alpha-PbO2-type SnO2 (space group Pbcn) was studied in r2SCAN+rVV10, where its hole self-trapping energy equals 0.65 eV and its depth of the self-trapped hole's level equals 1.79 eV.

The (111) surface of C15 LaOs2 (space group Fd-3m) was studied in PBE, where its work function equals 2.40 eV.

Ga-doped Ge (10^19.8 cm⁻³) grown at 900 °C was studied in HSE (25% exact exchange in Si, 33% in Ge) defect energies in mass action, where its log10 of the holes per cm³ equals 19.80, its log10 of the solubility per cm³ equals 20.72 and its supersaturation equals -0.619 eV.

Hf6CCl12 (space group R-3) was studied in HSE06, where its calculated band gap equals 1.12 eV.

A (100) slab of Er<sub>3</sub>Pt<sub>2</sub> (space group #140) was studied in r2SCAN, where its surface energy equals 1.26 J/m².

HfNa<sub>2</sub>S<sub>3</sub> (space group #12) was studied in HSE06, where its calculated least direct gap equals 3.17 eV.

Within r2SCAN+rVV10, BaSi (space group #63) is found to have a formation energy of -0.56 eV per atom. Measurements on it find a formation enthalpy of -100.2 kJ/mol, or -0.5193 eV/atom (powder, Knudsen effusion vapour pressures).

Cs<sub>2</sub>O<sub>3</sub>Sn<sub>2</sub> (space group #199) was studied in HSE06, where its calculated least direct gap equals 2.15 eV.

Within r2SCAN, LaOs<sub>2</sub>Si<sub>2</sub> (space group #139) is found to have a formation energy of -0.76 eV per atom.

Na3LuI6 (space group P-31c) was studied in HSE06, where its calculated least direct gap equals 4.78 eV.

CdTe with 50% ZnTe, doped with 10^17.3 cm⁻³ As, grown at 600 °C with anion share 0.1 was studied in our DFT code (r2SCAN) (remark: an upper limit), where its log10 of the compensating charge per cm³ equals 12.

A (111) slab of C<sub>2</sub>LuNi (space group #38) (nonmagnetic calculation) was studied in r2SCAN+rVV10, where its surface energy equals 1.88 J/m².

Within r2SCAN, AuIr<sub>2</sub>Rh<sub>7</sub> (space group #123) is found to have a formation energy of 0.02 eV per atom.

Within VASP (PBEsol with hybrid band edges), SnS grown at 700 °C (anion share 1) with Na at a doping level of 10^18.8 cm⁻³ is found to have a log10 of the holes per cm³ of 19.88, a log10 of the compensating charge per cm³ of 14.68, a log10 of the solubility per cm³ of 20.55 and a supersaturation of -0.539 eV.

A (10-11) slab of HSeY (space group #187) (alt. termination) was studied in r2SCAN+rVV10 (remark: may be polar), where its surface energy equals 1.72 J/m².

Within HSE06, Ba<sub>3</sub>Er<sub>2</sub>O<sub>5</sub>Te (space group #123) (remark: 4f levels left out) is found to have a calculated band gap of 3.03 eV.

CuGdO<sub>3</sub> (space group #167) was studied in r2SCAN, where its calculated band gap equals 0.68 eV.

Within r2SCAN, CdMgTe<sub>2</sub> (space group #160) is found to have a formation energy of -0.81 eV per atom.

Within our DFT code (PBEsol), WS2: monolayer WS2 with 3 W removed, structure 5cc0d0 is found to have an energy from the start of -1.10 eV.

SiGe alloy (Ge content: 45%, Zn concentration: 10^15.1/cm³, growth: 700 °C in 10^−2 bar hydrogen, post-growth anneal: 675 °C) was studied in VASP (PBEsol with hybrid band edges), where its log10 of the holes per cm³ equals 15.32 and its supersaturation equals -0.272 eV.

CdSmSn (space group #194) was studied in r2SCAN, where its density equals 7.98 g/cm³, its energy above competing phases equals -18 meV/atom and its states at Fermi level equals 0.18 per eV per atom.

F<sub>6</sub>HgZn<sub>2</sub> (space group #60) was studied in r2SCAN+rVV10, where its density equals 6.69 g/cm³, its energy above competing phases equals 15 meV/atom and its cohesive energy equals 3.30 eV/atom.

Within r2SCAN, Co<sub>4</sub>GdP<sub>4</sub> (space group #123) is found to have a net magnetic moment of 0.84 μB per atom.

Within r2SCAN+rVV10, a (01-18) slab of Ti<sub>4</sub>CH<sub>3</sub> (space group #166) is found to have a work function of 4.00 eV.

Within r2SCAN, CaNi<sub>2</sub>Si<sub>2</sub> (space group #139) is found to have a density of 4.69 g/cm³, a cohesive energy of 4.80 eV/atom and a states at Fermi level of 0.54 per eV per atom.

Cd<sub>2</sub>I<sub>6</sub>Mg (space group #162) was studied in r2SCAN+rVV10, where its net magnetic moment equals 0.00 μB per atom.

AlNaTe<sub>2</sub> (space group #140) was studied in r2SCAN+rVV10, where its density equals 4.42 g/cm³, its energy above competing phases equals -5 meV/atom and its cohesive energy equals 3.28 eV/atom.

Within r2SCAN, CdGeO3 ilmenite (space group R-3) is found to have a calculated band gap of 2.31 eV.

AgBiSr (space group #194) was studied in PBEsol, where its formation energy equals -0.62 eV per atom.

Within r2SCAN, a (110) slab of Ac<sub>2</sub>B<sub>4</sub>CoRu<sub>3</sub> (space group #5) (nonmagnetic calculation) is found to have a surface energy of 1.44 J/m².

Within HSE (25% exact exchange, 33% in cubic BN), BAs grown at 900 °C (anion share 1) with Be at a doping level of 10^18 cm⁻³ is found to have an acceptor level of 0.0488 eV.

Within r2SCAN+rVV10, Br<sub>3</sub>O<sub>2</sub>Pb<sub>2</sub>Tl (space group #12) is found to have a net magnetic moment of 0.00 μB per atom.